First-principles data

Calculations on Pb substituting for In in AgIn2SbTe2 (space group Cm) (1 in 12) with hybrid DFT (HSE06) (remark: doubtful: it includes the strain energy of another functional's geometry) yield a substitution energy of 1.02 eV.

With DFT (r2SCAN), we obtain for Ru substituting for Ti in MAX-phase Ti2GaC (1 in 16) a substitution energy of 1.64 eV.

Calculations on neutral antisite Ti on the Ru sublattice in TiRuRhZn (space group P4mm) (32-atom cell) with DFT (r2SCAN) yield a density of states within about 0.4 eV of the Fermi energy of 0.421 states/eV per atom.

Calculations on Ba3Ga2Si4 (space group C2/m) with hybrid DFT (HSE06) yield a density of states within about 0.4 eV of the Fermi energy of 0.358 states/eV per atom.

With rev-vdW-DF2, we obtain for HfZrTiS3Se3 (space group R3) a median photon energy hν for optical transitions of 1.836 eV and an energy of mixing ΔE_mix (reference states: Zr2TiS3Se3 and Hf2TiS3Se3, both in space group R3) of 0.112 meV/atom.

With DFT (r2SCAN), we obtain for a slab model of the (100) surface of HfZrCoAs (about 10 Å thick (on the ordered crystal's own axes), with P for the outermost As) a vacuum work function of 4.11 eV.

With r2SCAN-L, we obtain for Cl substituting for F in elpasolite-type K2LiFeF6 (1 in 24) (remark: doubtful: it includes the strain energy of another functional's geometry) a substitution energy of 2.59 eV.

With HISS, we obtain for KNaPH (11-20) (space group P3m1) (14.9 Å film) an ionization potential (IP) of 3.34 eV.

With PET-MAD-S 1.6 (machine-learned potential), we obtain for Sb substituting for Mo in BaMoO3 (space group P6_3/mmc) (1 in 8) a substitution energy of 3.55 eV.

Calculations on P substituting for N (next to 3 Mo and 3 W) in WMo2CrN4 (space group P-6m2) (1 in 16) with optB88-vdW+U yield a density of states within about 0.4 eV of the Fermi energy of 0.508 states/eV per atom.

With hybrid DFT (HSE06), we obtain for Bi4Ta2O11 (space group P-1) a ΔH_f of -1.93 eV/atom.

Calculations on NiSi (space group Pmmn) with DFT (r2SCAN) yield a cell volume per atom of 11.3 Å3/atom. In the lab, NiSi (Pnma) shows a volume of 12.10 Å³/atom (diffraction).